Simulation summary

compound  space group  system  observed  theory  remark  result
Sb4O4SeS  Pm  -  -  r2SCAN+D4  -  highest zone-centre vibration of the computed cell 633.8 cm⁻¹
MgPbSn4Se6  P2/m, monoclinic  +3.6% [001]/[010] shear strain  -  SCAN  -  theoretical band gap 0.00 eV
TiZn2Ge  P4/mmm, tetragonal  -  -  HSE06 hybrid DFT  -  lowest optical phonon at the zone centre (negative if imaginary) 142.5 cm⁻¹
PbB2SnO6  R-3, rhombohedral  -  -  GGA-PBEsol  -  elastic constant C13 86.85 GPa; elastic constant C33 117.3 GPa; elastic constant C44 40.13 GPa; Poisson's ratio (Hill average) 0.322; longitudinal speed of sound in a polycrystal 5.465 km/s; transverse speed of sound in a polycrystal 2.803 km/s
SrCaAu2P2  P-3m1, trigonal  constrained to the SrCaAg2P2 lattice  -  DFT-LDA  -  theoretical band gap 0.00 eV
BaPbF6  R-3m  -  a = 7.45, c = 7.53 Å (diffraction)  r2SCAN meta-GGA  -  density 6.003 g/cm³; mean distance to the nearest neighbour 2.163 Å; lattice constant a 7.609 Å; lattice constant c 7.589 Å; mean distance from the Pb site to its 6 nearest neighbours 2.073 Å
wurtzite AlP  P63mc  +0.8% biaxial strain in the (0001) plane  unstrained AlP (zincblende, F-43m): smallest direct gap = 3.62 eV (300 K, excitonic gap, photoluminescence)  GGA-PBEsol  -  theoretical smallest direct gap 2.181 eV
Pb3CdSSe3  Imm2  +1% biaxial strain in the (001) plane, other dimensions held  -  r2SCAN+rVV10  without LO-TO splitting  highest zone-center phonon frequency 222 cm⁻¹
Ga2Te5  I4/m, tetragonal  -  -  GGA-PBEsol  -  volume 29.9 Å³ per atom
Mg2In2O5  R3m, rhombohedral  -1.5% [0001] uniaxial strain  -  PET-MAD-S 1.6 (machine-learned potential)  -  volume 12.8 Å³ per atom
Ba2GaTaO6  Fm-3m, cubic  -  -  mBEEF  doubtful  hole mass (harmonic mean over directions) 1.379 m_e
Y2AlSi3  Imm2  -  -  HISS  -  theoretical band gap 0.00 eV
MnHfF6  R-3  -  -  GGA-PBEsol  without LO-TO splitting  highest zone-center phonon frequency 640 cm⁻¹
InScO2  R-3m, rhombohedral  -  -  r2SCAN meta-GGA  -  formation energy -1.87 eV per atom
K6Au2IBr3  C2, monoclinic  -  -  DFT-LDA  doubtful: it includes the strain energy of another functional's geometry  formation energy -1.31 eV per atom
As3GaN4  P3m1, trigonal  -  -  r2SCAN meta-GGA  -  lowest optical phonon at the zone centre (negative if imaginary) -196.5 cm⁻¹
Cs4IF3  Pm-3m, cubic  -  -  DFT-LDA  -  volume 35.2 Å³ per atom
HfTaNbC2  Imm2, orthorhombic  +1% (001) biaxial strain  -  r2SCAN meta-GGA  -  longest distance from Ta to its first shell of neighbours 2.206 Å; strain normal to the (001) plane -0.660 %
Na2YBiO4  P2/m, monoclinic  -  -  vdW-DF2  -  formation energy -2.38 eV per atom
Mg2NbAg3  P4/mmm, tetragonal  constrained to the Mg2NbPd3 lattice  -  r2SCAN meta-GGA  -  resistivity at 300 K 8.7 μΩ cm
L12 TiIr3  Pm-3m  -2% biaxial strain in the (111) plane  -  optB88-vdW  -  theoretical band gap 0.00 eV
MnRh2Al3  P4/mmm, tetragonal  +2% (110) biaxial strain  -  DFT-LDA  -  density of states within about 0.2 eV of the Fermi level 0.347 states/eV per atom; spin polarisation near the Fermi level -8.98 %; largest spin moment on one atom 2.252 μB
NaLuRuH6  F-43m  +2.25% shear strain between [110] and [001]  -  mBEEF  -  energy relative to the unstrained cell 0.444 meV/atom; shear stress 1.136 GPa
Hf2TiSi6  C222, orthorhombic  -  -  r2SCAN meta-GGA  -  volume 15.4 Å³ per atom
MgCdZnO3  P3m1, trigonal  -  -  LDA+U  doubtful  mean electronic relative permittivity 5.212; long-wavelength refractive index (mean over directions) 2.283
Ca2AgCuS4  C2/m, monoclinic  -  -  r2SCAN meta-GGA  doubtful: the gap is so narrow that the bands may be crossed or inverted  theoretical smallest direct gap 0.552 eV
CoCuPt8  Cmmm, orthorhombic  -  -  DFT-LDA  doubtful: it includes the strain energy of another functional's geometry  formation energy 0.00 eV per atom
AgCu2SiS4  I-42m, tetragonal  -  -  PET-MAD-S 1.6 (machine-learned potential)  -  lowest optical phonon at the zone centre (negative if imaginary) 57.78 cm⁻¹
NbTi2MoB4  Amm2  -  -  r2SCAN meta-GGA  -  electron-phonon coupling constant λ 0.261; electrons' mean free path at 300 K 10.38 nm
InGa3PSb2As  Pmm2, orthorhombic  -1% [001] uniaxial strain  -  GGA-PBEsol  doubtful: differences from other cells or methods may come from unequal k-meshes, smearings or other settings; without LO-TO splitting  highest zone-center phonon frequency 306 cm⁻¹
LuO  P6_3/mmc, hexagonal  constrained to the ScO lattice  -  GGA-PBEsol  -  resistivity at 300 K 12.8 μΩ cm
Pb3CdSe4  C2/m, monoclinic  -  -  GGA-PBEsol  without LO-TO splitting  highest zone-center phonon frequency 150 cm⁻¹